{"compound": "MgSc2CSb", "space_group": "P4/mmm", "method": "hybrid DFT (HSE06)", "calculated band gap [eV]": 0.00}
{"compound": "ZnAlInO4", "space_group": "Imma", "method": "SevenNet-0 (machine-learned potential)", "volume [Å³ per atom]": 11.5}
{"compound": "ordered Ta3Mo0.5W1.5", "space_group": "Amm2", "method": "hybrid DFT (HSE06)", "remark": "without LO-TO splitting", "highest zone-center phonon frequency [cm⁻¹]": 219}
{"compound": "MgTi2O4", "space_group": "Fd-3m", "system": "+3% biaxial strain in the (110) plane", "method": "hybrid DFT (HSE06)", "calculated band gap [eV]": 0.00}
{"compound": "CaLaNi2Si4", "space_group": "Amm2", "method": "PET-MAD-S 1.6 (machine-learned potential)", "lowest optical phonon at the zone centre (negative if imaginary) [cm⁻¹]": 86.15}
{"compound": "half-Heusler MgPtSb", "space_group": "F-43m", "experiment": "a = 6.263 Å (filled zincblende type)", "method": "DFT (r2SCAN)", "density [g/cm³]": 9.091, "mean distance to the nearest neighbour [Å]": 2.725, "lattice constant a [Å]": 6.293, "mean distance from the Sb site to its 4 nearest neighbours [Å]": 2.725}
{"compound": "SrZn2GaSn", "space_group": "Imm2", "method": "PET-MAD-S 1.6 (machine-learned potential)", "formation energy [eV per atom]": -0.39}
{"compound": "Y3ScAl4Ge4", "space_group": "Cm", "method": "DFT (r2SCAN)", "volume [Å³ per atom]": 19.7}
{"compound": "PtRhCu2", "space_group": "Fm-3m", "method": "MACE-MPA-0 (machine-learned potential)", "volume [Å³ per atom]": 13.5}
{"compound": "CuMnSb", "space_group": "P4/nmm", "method": "DFT (PBEsol)", "density [g/cm³]": 8.057, "mean distance to the nearest neighbour [Å]": 2.549, "lattice constant a [Å]": 3.572, "lattice constant c [Å]": 7.760, "mean distance from the Cu site to its 10 nearest neighbours [Å]": 2.796}
{"compound": "ordered HfPtSTe2.5Se0.5", "space_group": "Cm", "method": "hybrid DFT (HSE06)", "density of states within about 0.4 eV of the Fermi level [states/eV per atom]": 0.177}
{"compound": "Ba4Ag", "space_group": "Pm-3m", "method": "DFT (PBEsol)", "remark": "doubtful", "resistivity at 300 K [μΩ cm]": 62.7}
{"compound": "Y3CuSe6", "space_group": "P-1", "method": "DFT-LDA", "density of states within about 0.2 eV of the Fermi level [states/eV per atom]": 0.229}
{"compound": "Hf4AuZnN2", "space_group": "P-6m2", "method": "MS-PBEl", "formation energy [eV per atom]": -1.01}
{"compound": "Ga3P2As", "space_group": "Pmn21", "system": "on the lattice of Al3P2As", "method": "DFT (PBEsol)", "calculated smallest direct gap [eV]": 1.068}
{"compound": "B3AlAsSb3", "space_group": "P3m1", "method": "hybrid DFT (HSE06)", "volume [Å³ per atom]": 19.2}
{"compound": "LaNi2Ga2", "space_group": "I4/mmm", "method": "DFT (r2SCAN)", "density [g/cm³]": 7.455, "mean distance to the nearest neighbour [Å]": 2.550, "lattice constant a [Å]": 4.224, "lattice constant c [Å]": 9.882, "mean distance from the Ni site to its 4 nearest neighbours [Å]": 2.376}
{"compound": "TiIrPtNi", "space_group": "Pmmm", "method": "DFT-LDA", "formation energy [eV per atom]": -0.74}
{"compound": "AgAl5", "space_group": "P1", "method": "DFT (PBEsol)", "lowest optical phonon at the zone centre (negative if imaginary) [cm⁻¹]": 73.41}
{"compound": "BaPdAlGa", "space_group": "R3m", "method": "DFT (r2SCAN)", "remark": "doubtful", "Drude plasma energy (along c) [eV]": 2.966, "resistivity times mean free path, ρλ (along c) [10⁻¹⁶ Ω m²]": 17.95}
{"compound": "tetradymite-type Sb2SeTe2", "system": "at 1 GPa", "experiment": "Sb2SeTe2 (R-3m) at ambient pressure: volume 30.32 Å³/atom (302 K, diffraction)", "method": "HSE06+D3(BJ)", "volume [Å³ per atom]": 28.0}
{"compound": "Rh", "space_group": "Fm-3m", "experiment": "a = 3.804 Å (cF4), density 12.4 g/cm³ (cubic)", "method": "DFT (r2SCAN)", "lattice constant a [Å]": 3.805, "density [g/cm³]": 12.41, "mean distance to the nearest neighbour [Å]": 2.690, "shortest distance from Rh to another atom [Å]": 2.690}
{"compound": "K6OSI2", "space_group": "Fm-3m", "method": "DFT (r2SCAN)", "formation energy [eV per atom]": -1.45}
{"compound": "BeCuP", "space_group": "R-3m", "method": "DFT (PBEsol)", "hole mass (harmonic mean over directions) [m_e]": 0.222, "shear modulus (Hill average) [GPa]": 57.90, "Young's modulus (Hill average) [GPa]": 150.9, "elastic constant C11 [GPa]": 214.1, "elastic constant C12 [GPa]": 97.36}
{"compound": "LiZrBi", "space_group": "P4/nmm", "method": "DFT (PBEsol)", "remark": "without LO-TO splitting", "highest zone-center phonon frequency [cm⁻¹]": 298}
{"compound": "ordered MgSe0.75S0.25", "space_group": "P63mc", "method": "DFT (PBEsol)", "volume [Å³ per atom]": 25.2}
{"compound": "NaCuSe", "space_group": "Cmcm", "system": "at 8 GPa", "method": "DFT (r2SCAN)", "longest distance from Se to its first shell of neighbours [Å]": 2.258, "change in volume [%]": -18.11}
{"compound": "Sn3SbO4F3", "space_group": "R3", "method": "DFT-LDA", "hole mass (harmonic mean over directions) [m_e]": 1.721}
{"compound": "Mg4Se3Te", "space_group": "Cm", "system": "-0.5% uniaxial strain along [010]", "method": "DFT (r2SCAN)", "lowest optical phonon at the zone centre (negative if imaginary) [cm⁻¹]": 50.24, "mean electronic relative permittivity": 4.460, "long-wavelength refractive index (mean over directions)": 2.112}
{"compound": "CdSnAsSb", "space_group": "Cc", "method": "rVV10", "calculated band gap [eV]": 0.00}
{"compound": "TeAsCl", "space_group": "P63mc", "system": "+1.2% uniaxial strain along [1-100]", "method": "DD-RSH-CAM", "calculated band gap [eV]": 1.71}
{"compound": "MgY2ScN", "space_group": "P4/mmm", "method": "hybrid DFT (HSE06)", "density of states within about 0.2 eV of the Fermi level [states/eV per atom]": 0.438}